Computed values

Compound; Symmetry; System; Method; Cell volume per atom [Å3/atom]; expt.
Sc3AlN4; I4/mmm; -; PBE; 10.8; -
wurtzite GaN; P6₃mc; -0.75% biaxial strain in the (0001) plane; PBEsol; 11.2; unstrained GaN (P63mc): volume 11.52 Å³/atom (diffraction)
B2 CdSc; -; -; PBEsol; 21.2; -
Ba2NCl; R-3m; -; PBEsol; 27.0; -
TiZrC; R3m; -; rev-vdW-DF2; 14.9; -
Pd; Fm-3m; at 2 GPa; EAM (force field); 14.6; Pd (Fm-3m) at ambient pressure: volume 14.71 Å³/atom (diffraction)
ZnMg₃O₄; Pm3̄m; -; SCAN; 9.4; -
hexagonal close-packed Ag; -; started as hcp; EAM (force field); 17.1; volume 17.81 Å³/atom (diffraction)
hexagonal La₂O₂S; -; -; rSCAN; 19.7; volume 19.70 Å³/atom (diffraction)
zinc-blende BP; F-43m; +1.6% uniaxial strain along [001]; PET-MAD-S 1.6+D3(BJ) (machine-learned potential); 11.7; unstrained BP (F-43m): volume 11.77 Å³/atom (diffraction)
AlBN₂; R3m; -0.5% uniaxial strain along [0001]; PBEsol; 8.2; -
body-centered cubic Mo; -; at 15 GPa; PBEsol; 14.6; Mo (Im-3m) at ambient pressure: volume 15.57 Å³/atom (diffraction)